Calculated properties

With optPBE-vdW, we obtain for PrAuGe [P63mc] a formation energy of -0.88 eV per atom.
With GGA-PBEsol, we obtain for Ti₄NbCo [No. 123] (shear strain of +2.25% between the [001] and [100] directions) a lowest optical phonon at the zone centre (negative if imaginary) of 83.96 cm⁻¹.
With WC, we obtain for Ti₄NiCu [No. 123] a density of states within about 0.2 eV of the Fermi level of 0.654 states/eV per atom.
Calculations on LiHfIrSi [No. 216] with GGA-PBEsol yield a formation energy of -0.81 eV per atom.
Calculations on CaAg₂InS₄ [No. 121] with r2SCAN+D3(BJ) yield a volume of 21.6 Å³ per atom.
Calculations on PbHg₂ZnS₄ [No. 121] with mBEEF yield a formation energy of -0.38 eV per atom.
Calculations on PbSn5S6 [C2/m] with PET-MAD-S 1.6 (machine-learned potential) yield a lowest optical phonon at the zone centre (negative if imaginary) of -111.8 cm⁻¹.
Calculations on ScZrRuCu [No. 216] with r²SCAN yield a volume of 17.0 Å³ per atom.
With HSE03, we obtain for C54 TiGe₂ [No. 70] (ε_biax = -1% in the (001) plane) a density of states within about 0.2 eV of the Fermi level of 0.306 states/eV per atom, an energy relative to the unstrained cell of 2.037 meV/atom and a mean in-plane stress, positive in tension of -2.173 GPa.
With r²SCAN, we obtain for Ag3AuTeSe [R3] a highest zone-centre vibration of the computed cell of 208.6 cm⁻¹ and an energy of mixing from Ag3AuSe2 and Ag3AuTe2 in the R32 structure of -1.710 meV/atom.
Calculations on Ba₂LaRuO₆ [No. 2] with MACE-MPA-0+D3(BJ) (machine-learned potential) (remark: not the ground state; without LO-TO splitting) yield a highest zone-center phonon frequency of 720 cm⁻¹.
Calculations on ordered Cd₀.₂₅Hg₀.₂₅Zn₀.₅S [No. 121] with GGA-PBEsol yield a formation energy of -0.61 eV per atom.
Calculations on AlB2-type MnB₂ (uniaxial [11̄00] strain of +0.75%) with MACE-MPA-0 (machine-learned potential) yield a highest zone-centre vibration of the computed cell of 863.8 cm⁻¹, an energy relative to the unstrained cell of 0.569 meV/atom and a uniaxial stress, positive in tension of 3.376 GPa.
Calculations on Ca2Ge [Fm-3m] (-0.75% biaxial strain in the (001) plane) with GGA-PBEsol yield an energy relative to the unstrained cell of 1.003 meV/atom and a mean in-plane stress, positive in tension of -0.710 GPa.
Calculations on KNa2CuO2 [I4mm] with PET-MAD-S 1.6+D3(BJ) (machine-learned potential) yield a volume of 16.4 Å³ per atom.
With GGA-PBEsol, we obtain for PbGeTeO₆ [No. 149] a formation energy of -1.38 eV per atom.
With PET-OMAD-S (machine-learned potential), we obtain for wurtzite InAs [No. 186] (ε_biax = -1.5% in the (0001) plane) a mean lattice thermal conductivity at 300 K of 18.18 W/(m K), a lattice thermal conductivity across the c axis at 300 K of 17.27 W/(m K), a lattice thermal conductivity along the c axis at 300 K of 19.99 W/(m K) and a mean lattice thermal conductivity at 300 K with a single isotope of each element of 18.20 W/(m K). Experimentally, InAs (P63mc) has a thermal conductivity of 14 W/(m K) (nanostructure, 70 nm, along c, 295 K, 3-omega on suspended single nanowires).
With PET-OMat-S (machine-learned potential), we obtain for La₂NiZn [No. 225] a longitudinal speed of sound in a polycrystal of 3.218 km/s, a transverse speed of sound in a polycrystal of 1.329 km/s and an elastic Debye temperature of 154.3 K.
With PBEsol+D3(BJ), we obtain for ordered Mg₀.₅Cd₀.₂₅Zn₀.₂₅Se [No. 156] a formation energy of -0.83 eV per atom.
Calculations on HfTaIn₄ [No. 123] (ε_biax = -1% in the (001) plane) with HISS+SOC yield a density of states within about 0.2 eV of the Fermi level of 0.338 states/eV per atom, an energy relative to the unstrained cell of 2.868 meV/atom and a mean in-plane stress, positive in tension of -2.175 GPa.
With r²SCAN, we obtain for LaScO3 [R3c] a lowest optical phonon at the zone centre (negative if imaginary) of 51.34 cm⁻¹.
Calculations on Pt₅In [No. 189] (ε_biax = +1.6% in the (0001) plane) with PET-OMat-S (machine-learned potential) yield an energy relative to the unstrained cell of 7.154 meV/atom and a mean in-plane stress, positive in tension of 3.988 GPa.
With GGA-PBEsol, we obtain for Si [No. 11] (at 4 gigapascals) (remark: doubtful: the gap is so narrow that the bands may be crossed or inverted) a computed smallest direct gap of 0.107 eV. Experiment gives Si (Fd-3m) at ambient pressure a smallest direct gap of 3.3 eV (approximate direct optical transition threshold).
Calculations on Sn5Se3Te2 [Immm] with PET-OMat-S (machine-learned potential) yield a volume of 29.8 Å³ per atom.
Calculations on Cs4AuCuAs2 [C2/m] (at 8 GPa) with GGA-PBEsol (remark: doubtful) yield a static dielectric constant of 14.1.
Calculations on Fr₂Ga₂As₂O [No. 12] with PET-MAD-S 1.6 (machine-learned potential) yield a lowest optical phonon at the zone centre (negative if imaginary) of 36.77 cm⁻¹.
With r²SCAN, we obtain for Hf₂ZrS₆ [No. 8] (+2% [100] uniaxial strain, lateral dimensions fixed) a computed band gap of 1.30 eV.
With PBEsol+U, we obtain for Zn₂ZrO₄ [No. 74] a hole mass (harmonic mean over directions) of 1.333 m_e.
With MEAM (force field), we obtain for cubic AlN [No. 216] (at 4 gigapascals) a volume of 10.2 Å³ per atom. When AlN (P63mc) at ambient pressure is measured, the volume is 10.43 Å³/atom (diffraction).
Calculations on PtNiAl₂ [No. 225] with GGA-PBEsol yield a lowest optical phonon at the zone centre (negative if imaginary) of 120.8 cm⁻¹, an electron-phonon coupling constant λ of 0.571 and an electrons' mean free path at 300 K of 12.99 nm.
Calculations on HgCd₂Te₃ [No. 31] with GW (G₀W₀@r2SCAN) yield a computed band gap of 0.76 eV.
With rVV10, we obtain for VSn₃S₅Se₃ [No. 6] a formation energy of -0.49 eV per atom.